Calculated properties

According to r2SCAN, trigonal K2Na3B3 in P-3m1, no. 164 has a heat of formation of 0.21 eV/atom.
At the r2SCAN level, orthorhombic BaIn2ZrSe6 in Pnma, no. 62 shows a heat of formation of -1.28 eV/atom.
At the r²SCAN+U level, LiNiRuO4 in Imma shows a heat of formation of -1.46 eV/atom.
At the r2SCAN level, orthorhombic Mn2RuSn in Pmmn, no. 59 shows a heat of formation of -0.07 eV/atom.
According to r²SCAN+U, cubic ScMo3O6 in Ia-3, no. 206 has a heat of formation of -2.33 eV/atom.
At the r²SCAN+rVV10 level, orthorhombic Ba3SiS in Cmcm, no. 63 shows a heat of formation of -1.15 eV/atom.
According to r2SCAN, tetragonal CaPtO2 in P4/mbm, no. 127 has a heat of formation of -1.78 eV/atom.
At the r2SCAN level, hexagonal Zr3BN5 in P-6, no. 174 shows a heat of formation of -1.28 eV/atom.
At the r²SCAN+rVV10 level, tetragonal LaAu2Sb2 in P4/nmm, no. 129 shows a heat of formation of -0.59 eV/atom.
At the r2SCAN level, trigonal Ni2Au in P-3, no. 147 shows a heat of formation of 0.02 eV/atom.
According to r²SCAN+U, cubic Fe2GeO4 in Fd-3m, no. 227 has a heat of formation of -1.72 eV/atom.
At the r²SCAN+rVV10 level, triclinic Sc2Ge2TeF13 in P-1, no. 2 shows a heat of formation of -3.15 eV/atom.
At the r2SCAN level, tetragonal ZrMn2Fe6 in I4_1/amd, no. 141 shows a heat of formation of 0.00 eV/atom.
At the r²SCAN+U level, rhombohedral FeF3 in R-3c, no. 167 shows a heat of formation of -2.64 eV/atom. Experimentally, it has a formation enthalpy of -1020 kJ/mol.
According to r2SCAN, tetragonal MnAl2 in I4_1/amd, no. 141 has a heat of formation of -0.24 eV/atom.
According to r2SCAN, tetragonal Co6RhPt in P4/mmm, no. 123 has a heat of formation of -0.04 eV/atom.
At the r2SCAN level, orthorhombic Sr3RhO5 in Pcca, no. 54 shows a heat of formation of -2.38 eV/atom.
According to r²SCAN+rVV10, monoclinic PdTeO4 in P2/m, no. 10 has a heat of formation of -0.78 eV/atom.
According to r²SCAN+rVV10, tetragonal Na2CdOF2 in P4/nmm, no. 129 has a heat of formation of -2.40 eV/atom.
According to r2SCAN, Cu8Mg3O16 in P-4 has a heat of formation of -0.98 eV/atom.
At the r2SCAN level, hexagonal DyMnCo4 in P6_3mc, no. 186 shows a heat of formation of -0.14 eV/atom.
At the r2SCAN level, rhombohedral Ta6Co6Al in R-3m, no. 166 shows a heat of formation of -0.22 eV/atom.
According to r2SCAN, LiHfPtAl in P63mc has a heat of formation of -0.75 eV/atom.
At the r2SCAN level, La3CuO5 in P1 shows a heat of formation of -3.08 eV/atom.
According to r²SCANh, CdGa2O4 spinel has a heat of formation of -1.88 eV/atom. When CdGa2O4 (Fd-3m) is measured, the formation enthalpy is -1356 kJ/mol (298 K, Kubaschewski's thermochemical tables).
According to r2SCAN, orthorhombic Ba4CoS5 in Pca2_1, no. 29 has a heat of formation of -2.02 eV/atom.
At the r2SCAN level, orthorhombic BaGeO2(SO4) in Cmcm, no. 63 shows a heat of formation of -1.97 eV/atom.
According to r²SCAN+rVV10, monoclinic Sn2PO4 in C2, no. 5 has a heat of formation of -1.77 eV/atom.
At the r²SCAN+rVV10 level, rhombohedral In3As4Br9 in R3m, no. 160 shows a heat of formation of -0.68 eV/atom.
According to r²SCAN+rVV10, orthorhombic CuAl2SbO6 in Pnnm, no. 58 has a heat of formation of -2.18 eV/atom.
At the r2SCAN level, orthorhombic Mg2MnWN4 in Pmn2_1, no. 31 shows a heat of formation of -0.92 eV/atom.
At the r²SCAN+rVV10 level, triclinic Pt3CTe in P-1, no. 2 shows a heat of formation of -0.03 eV/atom.